Heusler TiAlCo2 (space group Fm-3m) was studied in GGA-PBE, where its density equals 6.463 g/cm³, its average distance from each atom to its closest neighbor equals 2.524 Å, its length of lattice vector a equals 5.829 Å, its mean interatomic distance between titanium and its 8 nearest neighbouring atoms equals 2.524 Å and its mean interatomic distance between aluminum and its 8 nearest neighbouring atoms equals 2.524 Å. In experiments on it, a = 5.847 Å (L2_1 (Heusler)).

CrCsS2(11-20) (space group R-3m) (5.5 Å film) was studied in HSE06 hybrid DFT, where its maximum local spin moment equals 2.998 μ_B.

BiPtSb (space group R3) was studied in r2SCAN meta-GGA, where its length of lattice vector a equals 9.382 Å and its lattice constant c equals 11.52 Å.

Cd2AsBr(11-20) (space group P3m1) (6.7 Å film) was studied in GGA-PBE, where its IP equals 5.28 eV.

Within SevenNet-l3i5 (machine-learned potential), TiHf3C4 (space group R-3m) is found to have an elastic stiffness coefficient c44 of 188.2 GPa, a polycrystalline Poisson's ratio ν (Hill average) of 0.210, a speed of sound (longitudinal, polycrystalline) of 6.596 km s⁻¹, a transverse sound velocity vt of the polycrystalline aggregate of 3.997 km s⁻¹ and a ΘD (elastic) of 574.8 K.

Within GGA-PBE, Zn2SnSiO6 (space group R3) is found to have a volume of 10.7 Å³ per atom.

Within PBE+D4, Al3GaPSb2As (space group Pm) is found to have a calculated VBM–CBM gap of 0.34 eV.

Within GGA-PBE, Ca4PAsI2(010) (space group C2/m) (6.5 Å film) is found to have a calculated minimum direct energy gap of 0.728 eV.

A Si-for-N substitution (Si_N) (next to 2 In and 4 Sc) in In2Sc2YN5 (space group Immm) (10% Si) was studied in GGA-PBE, where its length of lattice vector a equals 3.363 Å, its b equals 4.849 Å, its lattice constant c equals 16.98 Å, its avg. dopant–NN distance (6 neighbors) equals 2.609 Å and its volume change per atom equals 8.200 %.

Within r2SCAN meta-GGA, Zn5CdSe5Te (space group Cm) is found to have a length of lattice vector a of 15.24 Å, a b of 4.104 Å and a lattice constant c of 9.830 Å.

Within rev-vdW-DF2, ZrN (space group P63/mmc) is found to have a D(E) averaged from about 0.2 eV below to about 0.2 eV above EF of 0.269 states/eV per atom.

BaN2(010) (space group C2/c) (4.4 Å film) was studied in PET-OMAD-S (machine-learned potential), where its surface energy γ equals 0.65 J m-2.

ZnBeO2(11-20) (space group P3m1) (7.4 Å film) was studied in HSE06@PBE, where its EA equals 3.23 eV.

TaTlS3(010) (space group Pnma) (7.1 Å film) was studied in LAK, where its EA equals 3.85 eV.

Within PET-OMat-S (machine-learned potential), Fe3Re(0001) (space group P63/mmc) (8.1 Å film) is found to have a surface energy γ of 2.71 J m-2.

wurtzite ZnS(11-20) (7.7 Å film) was studied in GGA-PBE, where its surface energy γ equals 0.36 J m-2.

A neutral Ta vacancy in TaNbN (space group P3m1) (27-atom cell) was studied in GGA-PBE, where its D(E) averaged from about 0.4 eV below to about 0.4 eV above EF equals 0.454 states/eV per atom.

AlGaS3 (space group C2/m) was studied in PET-OMAD-S (machine-learned potential), where its volume equals 18.7 Å³ per atom.

Within HSE06@PBE, diamond cubic Si(110) (space group Fd-3m) (9.6 Å film, hydrogen-capped) is found to have a calculated VBM–CBM gap of 1.68 eV. As measured, bulk Si (diamond cubic, Fd-3m) has a band gap of 1.1 eV.

Within r2SCAN meta-GGA, a (001) film of YNi (about 11 Å thick, with Al for the outermost Ni) is found to have a calculated VBM–CBM gap of 0.00 eV.

A Mn-for-Cu substitution (Mn_Cu) in AlCuCo (space group F-43m) (1 in 8) was studied in GGA-PBEsol, where its D(E) averaged from about 0.4 eV below to about 0.4 eV above EF equals 1.010 states/eV per atom, its spin polarization ratio near the Fermi energy equals -22.83 % and its maximum local spin moment equals 1.064 μ_B.

L10 FeNi(101) (space group P4/mmm) (12.1 Å film) was studied in RPBE (remark: doubtful: it includes the strain energy of another functional's geometry), where its surface energy γ equals 2.15 J m-2.

Within r2SCAN meta-GGA, TeMoO6 (space group P4/mmm) (remark: doubtful: it includes the strain energy of another functional's geometry) is found to have an E_form of -1.46 eV/atom.

Within DFT-LDA, FeB-type HfSi(001) (12.9 Å film) is found to have an electron work function of 4.28 eV.

A 2D form of Ge3H (with Cl for the outermost H) was studied in GGA-PBEsol, where its EA equals 5.60 eV.

An As-for-S substitution (As_S) (next to 2 Sn and 1 Ta) in SnTaS2Se2 (space group Pm) (1 in 8) was studied in PBE+D3(BJ), where its D(E) averaged from about 0.4 eV below to about 0.4 eV above EF equals 0.298 states/eV per atom.

A neutral O interstitial in rock-salt MgSe (space group Fm-3m) (32-atom cell, Se-rich) was studied in DFT-LDA (remark: doubtful: it includes the strain energy of another functional's geometry), where its formation energy equals -1.61 eV.

Within DFT-LDA, Al2W3HfC2 (space group P3m1) is found to have a length of lattice vector a of 3.040 Å and a lattice constant c of 13.52 Å.

Within GGA-PBE, a Ge-for-Sb substitution (Ge_Sb) in Al4As3Sb (space group Amm2) (16.7% Ge) is found to have a length of lattice vector a of 4.089 Å, a b of 8.283 Å, a lattice constant c of 11.76 Å, an avg. dopant–NN distance (4 neighbors) of 2.472 Å and a volume change per atom of -0.975 %.

RuNiGeSi (space group P21/m) was studied in SevenNet-0 (machine-learned potential) (remark: without LO-TO splitting), where its highest optical phonon frequency at Γ equals 373 cm⁻¹.

Cr2VO6(001) (space group P42/mnm) (8.6 Å film) was studied in rSCAN, where its electron work function equals 4.82 eV.

Within GGA-PBEsol, CuCsO(100) (space group Cmcm) (5.9 Å film) is found to have an average distance from each atom to its closest neighbor of 2.161 Å, a distance between the top and bottom atomic planes of the slab of 3.326 Å and a shortest nearest-neighbor distance of 1.832 Å.